PBE+D3(BJ) gives CaBr2 in P-3m1 a density of 3.458 g/cm³, a mean distance to the nearest neighbour of 2.897 Å, a lattice constant a of 4.218 Å, a lattice constant c of 6.231 Å and a shortest distance from Ca to another atom of 2.897 Å. Measurements on CaBr2 (orthorhombic, Pnnm) find a density of 3.353 g/cm³ (298 K). DFT-LDA predicts that O₄TiV in Pmn2₁ (under +4.5% shear between [001] and [100]) has a magnetic moment of 0.2 μB per atom. MACE-MPA-0 (machine-learned potential) gives CaGe₂O₆Pb in P4/mmm a formation energy of -1.9 eV per atom. GGA-PBE gives MoReS6 in P4/m (at 2 GPa) a density of states within about 0.2 eV of the Fermi level of 0.353 states/eV per atom. GGA-PBEsol gives NbO₆ScSr₂ in Pmm2 a calculated band gap of 1.5 eV. MACE-MPA-0 (machine-learned potential) gives LiAgClBr in P4/mmm (-2.4% biaxial strain in the (100) plane) (remark: without LO-TO splitting) a highest zone-center phonon of 162 cm⁻¹. GGA-PBE predicts that sinoite (disilicon dinitride oxide) (+3% strain applied along the [010] axis) has a volume of 12 Å³ per atom. As measured, unstrained Si2N2O (Cmc21) has a volume of 11.70 Å³/atom (diffraction). PET-MAD-S 1.6 (machine-learned potential) gives Ga₄NSb₃ in P4̄3m a shear modulus (Hill average) of 30.67 GPa, a Young's modulus (Hill average) of 79.12 GPa, an elastic constant C11 of 93.21 GPa, an elastic constant C12 of 47.57 GPa and an elastic constant C44 of 37.38 GPa. r²SCAN+rVV10 gives HfKLaO₆Ti in F4̄3m (at a pressure of 3 GPa) (remark: doubtful) an electron effective mass of 0.65 electron masses. PET-OMat-S (machine-learned potential) gives BiGe₂KP₄ in I4̄ a volume of 25 Å³ per atom. GGA-PBEsol predicts that CoSi (cobalt monosilicide) in Pmmn has a density of states within about 0.2 eV of the Fermi level of 0.662 states/eV per atom, a mean Fermi velocity of 2.665 10⁵ m/s, a spin polarisation near the Fermi level of 5.67 % and a largest spin moment on one atom of 0.411 μB. PET-OMAD-S (machine-learned potential) gives CGe₃Si₃Sn in Cm ((010)-plane biaxial strain: -1.5%) a volume of 19 Å³ per atom. GGA-PBEsol predicts that ordered Hf₀.₅Zr₀.₅C in R3̄m ((0001)-plane biaxial strain: -1.2%) has a calculated band gap of 0.0 eV. GGA-PBE gives In₂S₃ (indium sulfide) in R3̄c ((101̄0)-plane biaxial strain: +1%) a volume of 23 Å³ per atom. Experimentally, unstrained In2S3 (R-3c) has a volume of 21.83 Å³/atom (diffraction). WC gives AlW₃ in Pm3̄n a volume of 15 Å³ per atom. GGA-PBEsol gives Ta2VC3 in Immm (+2.4% biaxial strain in the (100) plane) a lattice constant a of 3.041 Å, a lattice constant b of 4.470 Å, a lattice constant c of 9.454 Å, a density of 11.60 g/cm³, a mean distance to the nearest neighbour of 2.167 Å and a shortest distance from C to its first shell of neighbours of 2.158 Å. PET-OMat-S (machine-learned potential) gives AsInLa in I4₁md a lowest optical phonon at the zone centre (negative if imaginary) of 40.50 cm⁻¹. vdW-DF-C09 predicts that InOF (indium oxyfluoride) in Fddd has a volume of 13 Å³ per atom. When InOF (Fddd) is measured, the volume is 12.48 Å³/atom (diffraction). GGA-PBE gives GeS₄Sc₂ in I4̄m2 (remark: doubtful) a mean electronic relative permittivity of 13.05 and a long-wavelength refractive index (mean over directions) of 3.613. GGA-PBEsol gives CoMnNi₂ in F4̄3m a density of states within about 0.2 eV of the Fermi level of 1.651 states/eV per atom, a mean Fermi velocity of 1.397 10⁵ m/s, a spin polarisation near the Fermi level of -35.96 % and a largest spin moment on one atom of 2.761 μB. MACE-MPA-0 (machine-learned potential) predicts that ordered ZnS₀.₆Se₀.₄ in Cm has a formation energy of -0.8 eV per atom. GGA-PBE predicts that ordered Si₀.₅Sn₀.₅ in Cm has a density of states within about 0.2 eV of the Fermi level of 0.066 states/eV per atom. PBE+D3(BJ) predicts that MoSSe₃W in Cm ((100)-plane biaxial strain: -0.8%) has a calculated band gap of 0.8 eV. r²SCAN gives a sheet of NbS2 a density of states within about 0.2 eV of the Fermi level of 0.939 states/eV per atom and a mean in-plane Young's modulus of the sheet of 93.04 N/m. PET-OMAD-S (machine-learned potential) predicts that zinc-blende cadmium telluride in F4̄3m ((001)-plane biaxial strain: -2.4%) has an energy relative to the unstrained cell of 4.993 meV/atom and a mean in-plane stress, positive in tension of -0.965 GPa. r²SCAN predicts that Co₃Ni₃Pd₄ in Cm has a magnetic moment of 1.0 μB per atom. SevenNet-0 (machine-learned potential) gives YScO₃ (yttrium scandate) in P3m1 a formation energy of -3.5 eV per atom. rigid-ion Morse (force field) predicts that cassiterite (tin dioxide) (at a pressure of 4 GPa) (remark: without LO-TO splitting) has a highest zone-center phonon of 881 cm⁻¹. Experiment gives SnO2 (rutile, P42/mnm) at ambient pressure a highest zone-centre phonon of 779.2 cm⁻¹ (powder, Raman). PET-OMAD-S+D3(BJ) (machine-learned potential) gives Al₂GaInN₄ in Pm (-0.75% strain applied along the [100] axis) an energy relative to the unstrained cell of 0.604 meV/atom and a uniaxial stress, positive in tension of -2.187 GPa. PET-OMAD-S (machine-learned potential) gives Mg2BePAs in P3m1 a volume of 18 Å³ per atom. r²SCAN predicts that Bi₂SbSe₃ in P3̄m1 has a lattice constant a of 4.544 Å, a lattice constant c of 9.161 Å, a density of 7.873 g/cm³ and a mean distance to the nearest neighbour of 3.025 Å. PBE+U predicts that HoGdAl6 in P63/mmc has a volume of 20 Å³ per atom.